LAK run on CaC2-type BaO2 finished: average volume per atom = 17 Å³/atom [measured: volume 16.52 Å³/atom (diffraction)]
PBEsol run on tetragonal Se4 Sn1 Zr1 (I-4) finished: electron effective mass m* = 0.67 m₀
LDA run on triclinic ordered YGaAl0.5In0.5N3 (P1) finished: calculated smallest direct gap = 2.423 eV
PBE+D3(BJ) run on AlCl3 (C2/m), at 1 GPa finished: lattice parameter a = 5.886 Å, b lattice parameter = 10.19 Å, cell length c = 6.009 Å, mass density = 2.594 g/cc, mean nearest-neighbour distance = 2.320 Å, minimum first-shell coordination distance d_min of Al = 2.320 Å [measured: AlCl3 (C2/m): a = 5.914, b = 10.234, c = 6.148 Å (diffraction structure refinement, on the paper's own axes); AlCl3 (C2/m) at ambient pressure: density 2.44 g/cm³ (given as relative density)]